Ca₂PbBr₆ (space group C2/m, monoclinic), +2.4% biaxial strain parallel to (001), zero out-of-plane strain by rVV10 -> calculated lowest direct band-gap energy E_dir 3.189 eV
LaAlWO6 (space group P312) by HSE06+BSE (remark: doubtful) -> E_b (lowest direct exciton) 0.813 eV, lowest dipole-allowed exciton energy 3.924 eV, refractive index at λ = 589 nm from the Bethe–Salpeter equation 2.176
α′-Ag3In (space group Pm-3m), -1% uniaxial strain along [111] by HISS (remark: doubtful: the k-mesh, or the interpolation on it, may be too coarse; without LO-TO splitting) -> highest phonon wavenumber at q = 0 (without LO–TO splitting) 151 1/cm
LaZnSi (space group P-6m2) by r²SCAN -> lowest ω_opt(Γ) (< 0 if imaginary) 112.7 1/cm
Zr₂Rh₂AsP (space group P-4m2, tetragonal) by HSE06 -> calculated lowest direct band-gap energy E_dir 1.927 eV
YInCu2Te4 (space group P2/m) by HSE06 -> cell volume per atom 28.4 Å^3/atom
WAs2 (space group C2/m), +3% uniaxial strain along [010], other dimensions held by r²SCAN -> density of states N(E) averaged over approximately E_F ± 0.2 eV 0.406 states/eV per atom, E(ε) − E(0) 10.73 meV per atom, longitudinal stress in uniaxial tension (+) or compression (−) 6.315 GPa
Ca₂Na₂SeTeF₂ (space group P4mm, tetragonal) by vdW-DF -> conduction-band effective mass 0.30 m0
CuC2N2S2 (space group P-1) by rVV10 -> density 2.477 g cm⁻³, mean nearest-neighbour (NN) spacing 1.412 Å, a-axis lattice constant 3.905 Å, cell length b 5.559 Å, lattice parameter c 5.974 Å, mean bond length between the Cu site and its 2 nearest neighbours 1.887 Å; vs measured: density 2.356 g/cm³, a = 3.916, b = 5.656, c = 6.068 Å (triclinic chain structure, 295 K, synchrotron powder XRD, on the paper's own axes)
PCl₂Br (space group P1, triclinic) by LDA -> cell volume per atom 26.8 Å^3/atom
MgNi₃S₄ (space group P-43m, cubic), sheared by +4.5% between the [001] and [110] axes by r²SCAN+rVV10 -> density of states N(E) averaged over approximately E_F ± 0.2 eV 0.785 states/eV per atom, E(ε) − E(0) 2.750 meV per atom, tangential stress 1.131 GPa
AgCu₅ (space group R32, rhombohedral), lattice parameters set to RhCu₅ values by HSE06 -> calculated band gap E_g 0.00 eV
SnSi₂Ge₃ (space group I-4m2, tetragonal), uniaxially strained by +2% along [001] by r²SCAN -> average transverse strain -0.522 %
AlGe₂Sb (space group I-42d, tetragonal) by r²SCAN (remark: without LO-TO splitting) -> highest phonon wavenumber at q = 0 (without LO–TO splitting) 368 1/cm
PdV (space group Pm-3m, cubic) by PBEsol (remark: without LO-TO splitting) -> highest phonon wavenumber at q = 0 (without LO–TO splitting) 168 1/cm
Ti₂MoAl₅ (space group I4/mmm, tetragonal) by r²SCAN -> density of states N(E) averaged over approximately E_F ± 0.2 eV 0.581 states/eV per atom
CaSn2Se3 (space group P-3m1) by MACE-MPA-0 (machine-learned potential) (remark: without LO-TO splitting) -> highest phonon wavenumber at q = 0 (without LO–TO splitting) 213 1/cm
TiNbWAg (space group Pmmm) by rev-vdW-DF2 -> calculated band gap E_g 0.00 eV
AlIn₂Se₂P₂ (space group C2/m, monoclinic) by LDA -> cell volume per atom 21.0 Å^3/atom
TiTaRu₄Al₂ (space group P4/mmm, tetragonal) by HSE06 -> cell volume per atom 14.0 Å^3/atom
InAl₃Sb₂P₂ (space group P3m1, trigonal) by r²SCAN -> calculated lowest direct band-gap energy E_dir 0.582 eV
A15 Ta₃Au (space group Pm-3n, cubic), +1% biaxial strain parallel to (001), zero out-of-plane strain by MACE-MPA-0 (machine-learned potential) (remark: without LO-TO splitting) -> highest phonon wavenumber at q = 0 (without LO–TO splitting) 87 1/cm
Ba₂CuAuO₄ (space group C2/m, monoclinic) by SCAN+rVV10 (remark: doubtful: it includes the strain energy of another functional's geometry) -> formation enthalpy -1.79 eV atom⁻¹
InGa₃As₄ (space group P3m1, trigonal) by PET-MAD-S 1.6 (machine-learned potential) -> directionally averaged lattice thermal conductivity κ_L at 300 K 18.89 W/m-K, phonon thermal conductivity κ_ph in the plane normal to c at 300 K 21.15 W/m-K, c-axis lattice thermal conductivity at 300 K 14.35 W/m-K, κ_l,avg (300 K, no isotope scattering) 19.14 W/m-K